DFT results

Q: What does r²SCAN+rVV10 give for Y4Zr4O5N4I6 in I-4m2?
A: The atomic volume is 21.4 A^3/atom.

Task: estimate the r²SCAN+rVV10 result for YBiO in Cmcm, orthorhombic.
Answer: density 7.62 g/cm3, E_compound − E_competing phases 171 meV per atom, E_coh 5.57 eV per atom and D(E_F) 0.31 per eV per atom

Task: estimate the r²SCAN+rVV10 result for MoNSeO7 in P21/c.
Answer: net magnetic moment μ 0.00 μB/atom

Q: What does diffusion Monte Carlo on cohesion (with LDA's fixed nodes, against r²SCAN) give for Ca3P2 (calcium phosphide) in R-3c, rhombohedral?
A: The cohesive energy correction ΔE_coh from diffusion quantum Monte Carlo is -0.21 eV per atom.

Q: What does r²SCAN+rVV10 give for B14Se5 in P21/m, monoclinic?
A: The E_form is -0.17 eV per atom.

Q: What does r²SCAN+rVV10 give for BiGeRuO7 in P21?
A: The E_form is -1.20 eV per atom.

Q: What does r²SCAN+U give for InZrRuO6 in P312, trigonal?
A: The E_form is -2.08 eV per atom.

Q: What does DFT-r2SCAN give for Mn7Cu2Ga3 in Immm, orthorhombic?
A: The largest site-resolved magnetic moment is 3.81 μB, the magnetisation μ_0M is 1.30 T, the modulus of the electron spin polarization P(E_F) is 25 % and the lowest energy among non-FM spin configurations, referenced to FM is -62 meV per magnetic atom.

Task: estimate the r²SCAN+rVV10 result for Zn2OTe in Pna21.
Answer: E_form -0.96 eV per atom

Task: estimate the DFT-PBEsol result for GeV2N4 in Fd-3m, cubic.
Answer: bulk modulus 270 GPa

Q: What does DFT-r2SCAN give for Fe8B15C in P1, triclinic?
A: The largest site-resolved magnetic moment is 0.67 μB, the magnetisation μ_0M is 0.00 T, the modulus of the electron spin polarization P(E_F) is 0.00 % and the lowest energy among non-FM spin configurations, referenced to FM is -6 meV per magnetic atom.

Q: What does r²SCAN+U+rVV10 give for Co2Mo2Te2O13 in P1, triclinic?
A: The shear modulus is 21 GPa and the E-modulus is 53 GPa.

Q: What does DFT-r2SCAN give for Ca2CuSnGeAs in P63mc?
A: The density is 4.79 g/cm3, the E_compound − E_competing phases is 15 meV per atom, the E_coh is 3.75 eV per atom and the D(E_F) is 0.03 per eV per atom.

Task: estimate the r²SCAN+rVV10 result for the (11-2) surface plane of NaCdInSb2 in P2/m, monoclinic.
Answer: surface energy γ 0.42 J/m²

Task: estimate the DFT-r2SCAN result for AlPO4 (aluminium phosphate) in F222, orthorhombic.
Answer: atomic volume 15.2 A^3/atom
Experimentally, AlPO4 (P3121) has a volume of 12.86 Å³/atom (diffraction).

Q: What does DFT-r2SCAN give for the (211) surface of B2 MnZn in Pm-3m?
A: The surface energy γ is 1.50 J/m².

Q: What does r²SCAN+rVV10 give for SmAlSF4 in Cmcm, orthorhombic?
A: The atomic volume is 14.1 A^3/atom.

Q: What does DFT-HSE06 give for BePN2 in Aea2, orthorhombic?
A: The calculated E_g is 4.09 eV.

Q: What does the learned potential PET-MAD, at its own relaxed structure and not DFT's give for MgGeP2 in P-3m1?
A: The equilibrium volume predicted by a machine-learned interatomic potential is 22.34 A^3/atom, the MLIP formation energy (MLIP-relaxed structures) is -0.143 eV per atom and the MLIP energy above competing phases (MLIP-relaxed structures) is 258 meV per atom.

Task: estimate the DFT-r2SCAN result for Zn5Fe5GaGeS16 in P1, triclinic.
Answer: calculated E_g 0.34 eV

Task: estimate the DFT-HSE06 result for Cu3O2(BO3) in P21/c, monoclinic.
Answer: calculated minimum vertical gap between the valence and conduction bands 1.80 eV

Q: What does DFT-HSE06 give for Na2Mn2GeO5 in Pnma, orthorhombic?
A: The calculated minimum vertical gap between the valence and conduction bands is 1.88 eV.

Task: estimate the r²SCAN+U result for FeAlO3 in C2/m, monoclinic.
Answer: density 4.38 g/cm3

Q: What does the RPA on the spins' coupling (on r²SCAN+U's orbitals) give for Na6Co2O5 in P42/mnm?
A: The E_AFM − E_FM (RPA) is -88 meV per magnetic atom.

Task: estimate the DFT-r2SCAN result for NiPdAs in P4/nmm, tetragonal.
Answer: calculated E_g 0.00 eV

Q: What does DFT-r2SCAN give for SrW5Si3 in Pmma, orthorhombic?
A: The atomic volume is 17.9 A^3/atom.

Q: What does DFT-r2SCAN give for Cu2RhO2F in P-3m1?
A: The net magnetic moment μ is 0.00 μB/atom.

Task: estimate the DFT-r2SCAN result for NbCrGe in P4/nmm, tetragonal.
Answer: density 7.75 g/cm3, E_compound − E_competing phases 14 meV per atom, E_coh 4.92 eV per atom and D(E_F) 0.59 per eV per atom

Task: estimate the an optimally tuned hybrid with spin-orbit coupling result for AlGeSe in P-3m1, trigonal.
Answer: calculated E_g 1.23 eV

Task: estimate the DFT-r2SCAN result for SrLaCuN2 in P4/nmm, tetragonal.
Answer: density 5.91 g/cm3, E_compound − E_competing phases 3 meV per atom and E_coh 4.78 eV per atom

Q: What does r²SCAN+U+rVV10 give for Bi2FeO5 in P-1, triclinic?
A: The E_form is -1.37 eV per atom.

Q: What does DFT-r2SCAN give for ZrMo2N4 in C2/c, monoclinic?
A: The net magnetic moment μ is 0.00 μB/atom.